DD-r2SCANH predicts that neutral Au$_{Se}$ in Cs$_5$AuO$_2$Se (P4/mmm) (36-atom cell) has a computed widest gap near the Fermi level of 2.162 eV, a net spin moment of the cell of 1 μB and a largest spin moment on one atom of 0.008 μB. r2SCAN gives the Ga$_4$AlSb$_5$ (100) surface (I$\bar{4}$m2) (6.5 Å film) a surface energy of 0.61 J/m2. HSE06 predicts that a (100) thin film of LaPtAuAl$_2$ (about 9 Å thick (on the ordered crystal's own axes), with Mg for the outermost Al) has a work function of 3.61 eV. HSE06 predicts that the Heusler Zr$_2$TiAl (110) surface (4.8 Å film) has a density of states within about 0.2 eV of the Fermi level of 0.785 states/eV per atom, a spin polarisation near the Fermi level of 11.57 % and a largest spin moment on one atom of 1.598 μB. DD-RSH-CAM gives Sb$_{Mn}$ in Na$_2$PbMnCl$_6$ (R3) (1 in 4) a computed widest gap near the Fermi level of 2.831 eV, a net spin moment of the cell of 16 μB and a largest spin moment on one atom of 4.681 μB. LDA gives a neutral Ga vacancy (6-fold site) in MgZnGa4O8 (R3m) (56-atom cell, from the pure elements) (remark: doubtful: it includes the strain energy of another functional's geometry) a formation energy of 9.73 eV. HSE06 gives a (10-10) film of Rb2O (about 14 Å thick) a computed smallest direct gap of 0.917 eV. LDA predicts that In$_{Ge}$ in Mg$_2$Ge$_2$PAs$_3$ (C2) (1 in 8) (remark: doubtful: it includes the strain energy of another functional's geometry) has a substitution energy of 0.48 eV. HISS predicts that a (010) slab of Y4AlCl5 (No. 12) (5.6 Å film) (remark: doubtful: it includes the strain energy of another functional's geometry) has a surface energy of 0.71 J/m2. PBEsol gives a neutral Ga interstitial in Y3TiGa12 (P4/mmm) (32-atom cell) a density of states within about 0.4 eV of the Fermi level of 0.399 states/eV per atom. HSE06 predicts that the Y$_3$Al (311) surface (Pm$\bar{3}$m) (8.5 Å film) (remark: doubtful: it includes the strain energy of another functional's geometry) has a surface energy of 1.12 J/m2. v2-sregTM predicts that neutral V$_{Mg}$ (site 1 of 2) in Mg$_2$Au (Pnma) (24-atom cell) has a density of states within about 0.4 eV of the Fermi level of 0.340 states/eV per atom. r2SCAN predicts that Hf$_2$Ti$_2$N$_3$ (P$\bar{1}$) has a lattice constant a of 3.137 Å, a lattice constant b of 5.269 Å and a lattice constant c of 5.505 Å. PET-OMat-S (machine-learned potential) gives Au6Cu5In (P2/m) a formation energy of -0.07 eV/atom. r2SCAN gives a (001) slab of Tl2RuCl2Br4 (No. 12) (17.5 Å film) a mean distance to the nearest neighbour of 2.621 Å, a distance between the film's outermost nuclei of 15.13 Å and a shortest distance between two atoms of 2.277 Å. r2SCAN predicts that As$_{Ge}$ in a sheet of GeSbTe$_3$ (14.3% As) has a height between the outermost atoms of 7.268 Å, a mean distance from the doped site to its 3 nearest neighbours of 2.762 Å and a change in area per atom of 0.576 %. PBEsol gives the Sc$_3$Ag$_2$Ga$_4$ (001) surface (C2/m) (7.3 Å film) a density of states within about 0.2 eV of the Fermi level of 0.687 states/eV per atom. Experimentally, RbSb (P212121) has a volume of 42.17 Å³/atom (diffraction). PBEsol gives RbSb (P212121) a volume of 41.8 Å³/atom. LDA predicts that Pb$_{Ag}$ in YAgAl$_4$Ge$_2$ (R$\bar{3}$m) (1 in 4) has a density of states within about 0.4 eV of the Fermi level of 0.335 states/eV per atom. r2SCAN predicts that Sb$_{Sn}$ (site 1 of 4) in SrY$_2$Sn$_9$ (P4/mmm) (1 in 18) has a density of states within about 0.4 eV of the Fermi level of 0.478 states/eV per atom. r2SCAN+D4 gives neutral V$_{O}$ in Ag$_3$O (P$\bar{3}$1m) (24-atom cell, O-rich) a formation energy of 0.90 eV. r2SCAN+SOC predicts that the (110) surface of TiRuRhZn (P4mm) (6.5 Å film) has a density of states within about 0.2 eV of the Fermi level of 0.686 states/eV per atom. r2SCAN gives Hf$_3$Zn$_2$ (P4/mmm) a lattice constant a of 3.252 Å, a lattice constant c of 17.63 Å, a density of 11.87 g/cm³, a mean distance to the nearest neighbour of 2.873 Å and a shortest distance between two atoms of 2.835 Å. rVV10 gives Sn$_2$PtS$_5$Se (Cm) a volume of 22.7 Å³/atom.